SrWON2 (No. 26) | r2SCAN | energy above hull: 30 meV/atom | cohesive energy: 6.01 eV/atom | density: 8.08 g/cm³ | formation energy with spin-orbit coupling: -1.563 eV/atom
SrMgSn(PO4)2 (No. 2) | HSE06 | calculated least direct gap: 4.63 eV | calculated band gap with spin-orbit coupling: 4.61 eV | calculated least direct gap with spin-orbit coupling: 4.61 eV
LaBi2O4Cl (No. 123) | r2SCAN | electrons per atom (filled shells, Bi 6p): 1.4 | band centre from the valence band top (filled shells, Bi 6p): -3.13 eV | electrons per atom (filled shells, O 2p): 4.9 | band centre from the valence band top (filled shells, O 2p): -1.86 eV | electrons per atom (filled shells, Cl 3p): 5.6 | band centre from the valence band top (filled shells, Cl 3p): -1.62 eV
RbAuPSeS2 (No. 12) | r2SCAN+rVV10 | electron density of states mass: 0.71 m_e | effective density of conduction states at 300 K: 1.5e+19 per cm³ | distance to the next conduction band: 0.54 eV | hole mass: 1.1 m_e | hole density of states mass: 1.3 m_e | effective density of valence states at 300 K: 3.9e+19 per cm³
TaCo3Ga2 (P-3m1) | r2SCAN | magnetic moment: 0.34 μB per atom
ZnSb (No. 44) | r2SCAN+rVV10 | states at the Fermi level: 0.25 per eV per atom
Y3GaO6 (Cmc21) | r2SCAN | mean Bader basin volume (Y): 12.4 Å³ | mean Bader basin volume (Ga): 9.3 Å³ | mean Bader basin volume (O): 14.3 Å³
Zr2Fe3Al (No. 166) | r2SCAN | largest spin moment within a sphere: 2.42 μB
Mn3Sc3S8 (No. 12) | r2SCAN | energy above hull: 22 meV/atom | cohesive energy: 4.89 eV/atom | density: 3.18 g/cm³
SrInAl (No. 12) | r2SCAN | elastic constant (C11): 85.7 GPa | elastic constant (C12): 27.3 GPa | elastic constant (C13): 19.2 GPa | elastic constant (C22): 84.4 GPa | elastic constant (C23): 23.8 GPa | elastic constant (C33): 82.0 GPa
VAl (No. 11) | r2SCAN | electrons per atom (filled shells, V 3d): 4.0 | band centre from the Fermi level (filled shells, V 3d): -1.90 eV | electrons per atom (filled shells, Al 3p): 2.4 | band centre from the Fermi level (filled shells, Al 3p): -3.77 eV
K4TlLa3S8 (No. 166) | r2SCAN+rVV10 | hole mass (in the ab plane): 1.8 m_e | hole mass (along c): 6.4 m_e
Na5MnZr2F15 (Cmcm) | r2SCAN+U shifted to the HSE06 gap | refractive index at long wavelengths: 1.45 | electronic permittivity: 2.12 | refractive index at 589 nm: 1.46 | birefringence at long wavelengths: 0.009 | birefringence at 589 nm: 0.009 | Abbe number: 77
Sr2MgNiIn6 (No. 164) | r2SCAN | bulk modulus: 45 GPa
KTl2PaS4 (No. 10) | r2SCAN+rVV10 | volume: 28.1 Å³ per atom
Y4NiAg3 (No. 123) | r2SCAN | interband ε2 (0.5 eV): 55 | interband ε2 (0.75 eV): 37 | interband ε2 (1 eV): 20 | interband ε2 (1.25 eV): 11 | interband ε2 (1.5 eV): 6.5 | interband ε2 (2 eV): 7.1
Ti3Co2Sn3 (No. 189) | r2SCAN | elastic constant (C11): 197 GPa | elastic constant (C12): 79.7 GPa | elastic constant (C13): 77.4 GPa | elastic constant (C33): 202 GPa | elastic constant (C44): 80.6 GPa
ZrSe3 (No. 63) | GW (G0W0 from r2SCAN) | calculated least direct gap: 1.52 eV | quasiparticle weight at valence top: 0.76 | quasiparticle weight at conduction bottom: 0.77 | calculated band gap with spin-orbit coupling: 1.18 eV | calculated least direct gap with spin-orbit coupling: 1.47 eV; vs observed: ZrSe3 (P21/m): band gap = 1.1 eV (single crystal, 295 K, optical absorption)
tetragonal Mn2NiGa (I-4m2) | r2SCAN | field gradient Vzz (Ni): -0.28 ×10²¹ V/m² | field gradient's asymmetry (Ni): 0.00 | quadrupole coupling size (Ni): 1.09 MHz | highest NQR line (Ni): 0.544 MHz | field gradient Vzz (Ga): 0.31 ×10²¹ V/m² | field gradient's asymmetry (Ga): 0.00
C10H12CuN4O4 (No. 14) | r2SCAN+rVV10 | energy above hull: 228 meV/atom | cohesive energy: 4.80 eV/atom | density: 1.82 g/cm³
SrAg2ZnF8 (P-1) | r2SCAN | elastic constant (C24): -8.8 GPa | elastic constant (C25): -1.8 GPa | elastic constant (C26): -19.5 GPa | elastic constant (C34): -1.0 GPa | elastic constant (C35): -1.1 GPa | elastic constant (C36): -5.1 GPa
Pu2RuPb (No. 123) | r2SCAN | interband ε2 (0.5 eV): 79 | interband ε2 (0.75 eV): 66 | interband ε2 (1 eV): 64 | interband ε2 (1.25 eV): 40 | interband ε2 (1.5 eV): 33 | interband ε2 (2 eV): 23
Cr2Pd4Pt3 (No. 12) | r2SCAN | resistivity times mean free path along worst axis: 14.6 ×10⁻¹⁶ Ω m²
AlNb4Te4Se4 (No. 216) | r2SCAN+rVV10 | volume: 25.4 Å³ per atom